DyHO2 (P21/m, monoclinic) by HSEsol → maximum local spin moment 4.933 μB [experiment: ordered moment = 9.4 μB (monoclinic, for Dy, 4.2 K)]
Mg4RuAg3 (P4/mmm, tetragonal) by PET-OMat-S (machine-learned potential) → bulk modulus B0 69 GPa
Sc2S3 (Fddd, orthorhombic), ε_biax = +2.4% in the (001) plane by r2SCAN → hole effective mass (harmonic mean over directions) 0.455 mₑ, elastic strain energy 9.522 meV atom⁻¹, mean in-plane stress σ∥ (positive = tensile) 2.868 GPa
ramsdellite TiO2 (Pnma) by SevenNet-0 (machine-learned potential) → volume per atom 11.8 Å³ per atom [experiment: volume = 11.43 Å³/atom (diffraction)]